First-principles data

RuCo3NiSi10 (space group Imm2, No. 44), ε_biax = +1% in the (001) plane by r2SCAN meta-GGA => a-axis lattice constant 3.814 Å, lattice constant b 5.499 Å, lattice parameter c 18.83 Å, mass density 5.192 g/cc, mean NN distance 2.311 Å, shortest center-to-vertex distance in the Co coordination polyhedron 2.295 Å
Fe6TeSe5 (space group R3, No. 146) by DFT (PBE) => a-axis lattice constant 6.397 Å, lattice parameter c 18.07 Å, mass density 6.670 g/cc, mean NN distance 2.477 Å, shortest center-to-vertex distance in the Te coordination polyhedron 2.871 Å, distance from tellurium to the furthest atom in its first coordination sphere 2.872 Å
GeSiO4 (space group P-421m) by DFT (PBEsol) => a-axis lattice constant 4.319 Å, lattice parameter c 5.596 Å, mass density 5.240 g/cc, mean NN distance 1.801 Å, shortest center-to-vertex distance in the Si coordination polyhedron 1.784 Å, distance from silicon to the furthest atom in its first coordination sphere 1.844 Å
NaMnBi (space group P4/nmm, No. 129) by r2SCAN meta-GGA => a-axis lattice constant 4.536 Å, lattice parameter c 7.637 Å, mass density 6.063 g/cc, mean NN distance 2.998 Å, shortest center-to-vertex distance in the Na coordination polyhedron 3.281 Å, distance from sodium to the furthest atom in its first coordination sphere 3.465 Å; vs expt.: a = 4.571, c = 7.743 Å (neutron powder diffraction)
SnSi2O6 (space group C2, No. 5), +2% uniaxial strain parallel to [001] by DFT (PBEsol) => a-axis lattice constant 9.102 Å, lattice constant b 4.875 Å, lattice parameter c 5.800 Å, mass density 3.495 g/cc, mean NN distance 1.664 Å, shortest center-to-vertex distance in the Si coordination polyhedron 1.626 Å
Li2HOCl (space group Pnma, No. 62), ε_biax = +2.4% in the (001) plane by DFT (PBEsol) => a-axis lattice constant 9.880 Å, lattice constant b 5.539 Å, lattice parameter c 5.391 Å, mass density 1.493 g/cc, mean NN distance 1.620 Å, shortest center-to-vertex distance in the Li coordination polyhedron 1.934 Å
hexagonal diamond (carbon), under 8 GPa by DFT (PBEsol) => a-axis lattice constant 2.487 Å, lattice parameter c 4.140 Å, mass density 3.599 g/cc, mean NN distance 1.527 Å, shortest center-to-vertex distance in the C coordination polyhedron 1.527 Å, distance from carbon to the furthest atom in its first coordination sphere 1.550 Å; vs expt.: C (P63/mmc) at ambient pressure: a = 2.49, c = 4.144 Å (diffraction); C (phase not stated) at ambient pressure: density 3.5 g/cm³ (293 K, higher of two allotrope values)
GdScO3 (space group P3m1) by DFT-LDA => a-axis lattice constant 3.528 Å, lattice parameter c 5.596 Å, mass density 6.888 g/cc, mean NN distance 2.142 Å; vs expt.: GdScO3 (perovskite, Pnma): density 6.638 g/cm³ (from unit-cell volume)
Li2AgHF2 (space group P-3m1) by DFT (PBEsol) => a-axis lattice constant 2.909 Å, lattice parameter c 8.161 Å, mass density 4.462 g/cc, mean NN distance 2.083 Å, shortest center-to-vertex distance in the H coordination polyhedron 2.059 Å, distance from hydrogen to the furthest atom in its first coordination sphere 2.059 Å
layered LiMoO2 (space group R-3m, No. 166) by r2SCAN meta-GGA => a-axis lattice constant 2.773 Å, lattice parameter c 16.06 Å, mass density 6.282 g/cc, mean NN distance 2.070 Å; vs expt.: a = 2.866, c = 15.474 Å (neutron powder diffraction)
YCrIr3B (space group P6/mmm, No. 191) by DFT (PBE) => a-axis lattice constant 5.451 Å, lattice parameter c 7.129 Å
Hf3ZrN4 (space group Cmmm), +0.75% biaxial strain in the (001) plane by DFT (PBEsol) => a-axis lattice constant 6.422 Å, lattice constant b 9.083 Å, lattice parameter c 3.169 Å, mass density 12.26 g/cc, mean NN distance 2.244 Å, shortest center-to-vertex distance in the N coordination polyhedron 2.224 Å
NdC3O6H3 (space group R3m, No. 160) by DFT (PBEsol) => a-axis lattice constant 10.55 Å, lattice parameter c 4.026 Å, mass density 3.582 g/cc, mean NN distance 1.286 Å; vs expt.: a = 10.592, c = 4.064 Å (296 K, diffraction)
Hf3ZrC2N2 (space group I4/mmm), -2.25% biaxial strain in the (001) plane by r2SCAN meta-GGA => a-axis lattice constant 4.490 Å, lattice parameter c 9.266 Å, mass density 12.07 g/cc, mean NN distance 2.245 Å, shortest center-to-vertex distance in the C coordination polyhedron 2.245 Å, distance from carbon to the furthest atom in its first coordination sphere 2.344 Å
M'-YTaO4 (space group P2/c), at 15 GPa by DFT (PBE) => a-axis lattice constant 5.043 Å, lattice constant b 5.279 Å, lattice parameter c 5.215 Å, mass density 8.030 g/cc, mean NN distance 1.964 Å, shortest center-to-vertex distance in the Ta coordination polyhedron 1.868 Å; vs expt.: YTaO4 (M' monoclinic, P2/c): density 7.55 g/cm³ (lightly doped phosphor); YTaO4 (P2/c): a = 5.11, c = 5.292 Å (XRD, on the paper's own axes)
Fe2Pt3PdNi2 (space group Pmm2, No. 25), -2.4% uniaxial strain parallel to [001] by DFT (PBEsol) => a-axis lattice constant 3.763 Å, lattice constant b 3.814 Å, lattice parameter c 7.271 Å, mass density 14.65 g/cc, mean NN distance 2.573 Å, shortest center-to-vertex distance in the Pd coordination polyhedron 2.587 Å
CaMn2P2 (space group P-3m1), spins ferromagnetic by DFT (PBEsol) => a-axis lattice constant 3.729 Å, lattice parameter c 6.693 Å, mass density 4.365 g/cc, mean NN distance 2.357 Å
Sc2InN3 (space group C2/m, No. 12), -0.75% uniaxial strain parallel to [001] by DFT (PBEsol) => a-axis lattice constant 16.62 Å, lattice constant b 3.218 Å, lattice parameter c 5.518 Å, mass density 5.875 g/cc, mean NN distance 2.230 Å, shortest center-to-vertex distance in the In coordination polyhedron 2.287 Å
Ga2NP (space group P3m1, No. 156), -1.2% uniaxial strain parallel to [0001] by r2SCAN meta-GGA => a-axis lattice constant 3.523 Å, lattice parameter c 5.766 Å, mass density 4.942 g/cc, mean NN distance 2.061 Å, shortest center-to-vertex distance in the N coordination polyhedron 1.947 Å, distance from nitrogen to the furthest atom in its first coordination sphere 2.102 Å
Pb8Cd2S5Te5 (space group Cm, No. 8), -2% uniaxial strain parallel to [100] by DFT (PBE) => a-axis lattice constant 31.19 Å, lattice constant b 4.397 Å, lattice parameter c 9.094 Å, mass density 7.229 g/cc, mean NN distance 2.873 Å, shortest center-to-vertex distance in the Cd coordination polyhedron 2.618 Å
RuCo4Si10 (space group Immm, No. 71) by DFT (PBE) => a-axis lattice constant 3.807 Å, lattice constant b 5.502 Å, lattice parameter c 19.05 Å, mass density 5.142 g/cc, mean NN distance 2.330 Å, shortest center-to-vertex distance in the Co coordination polyhedron 2.319 Å
WTeCrMoO12 (space group P4) by DFT (PBEsol) => a-axis lattice constant 5.115 Å, lattice parameter c 7.698 Å, mass density 5.371 g/cc, mean NN distance 1.811 Å
TiNbGe2Si2 (space group C2, No. 5), ε_biax = -0.8% in the (100) plane by DFT (PBE) => a-axis lattice constant 4.929 Å, lattice constant b 8.468 Å, lattice parameter c 4.987 Å, mass density 6.240 g/cc, mean NN distance 2.588 Å, shortest center-to-vertex distance in the Ge coordination polyhedron 2.595 Å
perovskite lutetium chromite, under 3 GPa by DFT (PBEsol) (remark: not the ground state) => a-axis lattice constant 5.478 Å, lattice constant b 7.386 Å, lattice parameter c 5.095 Å, mass density 8.859 g/cc, mean NN distance 2.001 Å, distance from lutetium to the furthest atom in its first coordination sphere 2.604 Å; vs expt.: LuCrO3 (orthorhombic perovskite (GdFeO3 type), Pnma): a = 5.502, b = 7.481, c = 5.179 Å (295 K, Pnma setting, neutron powder diffraction, on the paper's own axes)
In2AlN2As (space group Pm, No. 6) by DFT (PBEsol) => a-axis lattice constant 6.356 Å, lattice constant b 3.544 Å, lattice parameter c 9.030 Å, mass density 5.881 g/cc, mean NN distance 2.130 Å, β (conventional cell) 93.38 degrees
iron(III) oxychloride (FeOCl) (space group P2/c, No. 13) by rev-vdW-DF2 => a-axis lattice constant 3.351 Å, lattice constant b 7.799 Å, lattice parameter c 4.913 Å, mass density 3.729 g/cc, mean NN distance 2.054 Å, β (conventional cell) 131.9 degrees; vs expt.: FeOCl (Pmmn): density 3.606 g/cm³ (single crystal, X-ray density)
SrNi2Si2O8 (space group P-3m1, No. 164) by PBE+U => a-axis lattice constant 5.448 Å, lattice parameter c 7.848 Å
CaPd2As2 (space group I4/mmm), +3% biaxial strain in the (001) plane by DFT (PBEsol) => a-axis lattice constant 4.409 Å, lattice parameter c 9.816 Å, mass density 7.010 g/cc, mean NN distance 2.657 Å, shortest center-to-vertex distance in the Ca coordination polyhedron 3.299 Å, distance from calcium to the furthest atom in its first coordination sphere 3.354 Å; vs expt.: unstrained CaPd2As2 (ThCr2Si2-type, collapsed tetragonal, I4/mmm): a = 4.282, c = 10.088 Å (powder XRD)
double perovskite MgLa2TiO6, +2% uniaxial strain parallel to [100] by DFT (PBE) => a-axis lattice constant 5.689 Å, lattice constant b 5.616 Å, lattice parameter c 9.698 Å, mass density 5.894 g/cc, mean NN distance 2.078 Å, shortest center-to-vertex distance in the O coordination polyhedron 1.973 Å; vs expt.: MgLa2TiO6 (P21/c): a = 5.564 Å (powder XRD, on the paper's own axes)
Hf2P3I3 (space group Pm, No. 6), ε_biax = -2% in the (001) plane by PBE+D3(BJ) => a-axis lattice constant 7.696 Å, lattice constant b 3.584 Å, lattice parameter c 8.817 Å, mass density 6.119 g/cc, mean NN distance 2.538 Å, shortest center-to-vertex distance in the P coordination polyhedron 2.194 Å
NaAlSi (space group P4/nmm, No. 129), ε_biax = +1.5% in the (001) plane by DFT (PBEsol) => a-axis lattice constant 4.164 Å, lattice parameter c 7.231 Å, mass density 2.068 g/cc, mean NN distance 2.747 Å, shortest center-to-vertex distance in the Na coordination polyhedron 3.097 Å, distance from sodium to the furthest atom in its first coordination sphere 3.549 Å; vs expt.: unstrained NaAlSi (P4/nmm): a = 4.119, c = 7.362 Å (polycrystal)
In3PAsBi (space group Pm, No. 6), ε_biax = +0.8% in the (001) plane by DFT (PBE) => a-axis lattice constant 7.839 Å, lattice constant b 4.490 Å, lattice parameter c 10.95 Å, mass density 5.683 g/cc, mean NN distance 2.690 Å, shortest center-to-vertex distance in the Bi coordination polyhedron 2.885 Å